DFT results

[r²SCAN] RbInH2 in Cmcm: crystallographic density Dx = 3.53 g/cm3, E_coh per atom = 2.19 eV per atom
[r²SCAN] tetragonal GeIrMn2 in P4/mmm: total magnetic moment per atom = 0.0 μB per atom
[r²SCAN] YPd2Sn in Fm-3m: V/N = 19 Å^3/atom; vs observed: volume = 18.81 Å³/atom (diffraction)
[r²SCAN] orthorhombic Fe3Ge2Mn in Amm2: V/N = 13 Å^3/atom
[HSE06] BaAlBO4 in I-4: calculated smallest direct band-gap energy Eg,dir = 6.38 eV
[HSE06] orthorhombic Ba2O5PtTi in Pmm2: V/N = 14 Å^3/atom
[PBEsol+U+V (U and V by linear response)] Ba2CuTcO5 in Pmmm, element: Tc: maximum atomic moment m_max within PBEsol+U+V = 1.58 Bohr magnetons
[r2SCAN+D4] orthorhombic P4S3 in Pnma: V/N = 25 Å^3/atom
[r2SCAN+U] tetragonal K2O8V3 in P4bm: formation energy = -2.5 eV per atom
[r2SCANh] cubic BaSnO3 in Pm-3m: calculated bandgap = 2.5 eV; vs observed: band gap = 3.0 eV (cubic perovskite, indirect, approximate)
[PBE] rhombohedral BrTl in R-3: formation energy = -0.8 eV per atom; vs observed: BrTl (Pm-3m): formation enthalpy = -41.4 kcal/mol, or -0.898 eV/atom (single crystal, 298 K)
[r2SCAN+U+rVV10] trigonal I6MnNaTi in P312 (remark: the magnetic order is undecided): total magnetic moment per atom = 0.7 μB per atom